Comparing methods with experiment: static dielectric constant

C (Fd-3m): calculated: GGA-PBE 5.85; r²SCAN 5.779; GGA-PBEsol 5.868 | experiment: 5.5 (diamond, 298 K); 5.7 (roughly); 5.58 (diamond); 5.68 (diamond)
KO3I (P21/m): calculated: GGA-PBEsol 7.167 | experiment: 16.9 (monoclinic, at 2 MHz)
beta-Si3N4 (P63/m): calculated: r²SCAN 7.7; GGA-PBEsol 8.19; HSE 7.6 | experiment: 7.9 (ceramic, hot-pressed, at 10 GHz); 9.12 (β, at 10 GHz)
rock-salt NaI: calculated: GGA-PBEsol 7.321; GGA-PBE 8.31; r²SCAN 6.953 | experiment: 7.26 (NaCl type, infrared reflectivity oscillator fit); 7.28 (293 K); 7.304 (300 K)
cubic perovskite RbMnF3: calculated: HSE 8.57; GGA-PBE 10.4; DFT-LDA 9.31 | experiment: 9.02 (300 K, from infrared reflection analysis, infrared reflectivity); 7.1 (single crystal, infrared reflectivity at room temperature); 8 (298 K, approximate, 100 Hz to 10 MHz, bridge method)
CsCl-type TlCl: calculated: DFT-LDA 43.8; r²SCAN 61.2; GGA-PBEsol 57.7 | experiment: 31.9 (cubic, at 2 MHz); 32.7 (293 K); 32.6 (290 K)
m-LaNbO4: calculated: HSE 16.1; GGA-PBEsol 23.9; GGA-PBE 17.9 | experiment: 19.3 (ceramic, microwave frequency); 20 (ceramic, at microwave frequency)
ecandrewsite (ZnTiO3): calculated: DFT-LDA 24.44; PBE0 24.7; r²SCAN 24.38 | experiment: 21 (ceramic, at microwave frequency); 19 (ilmenite, ceramic, microwave, 10 GHz); 20 (at 1 MHz)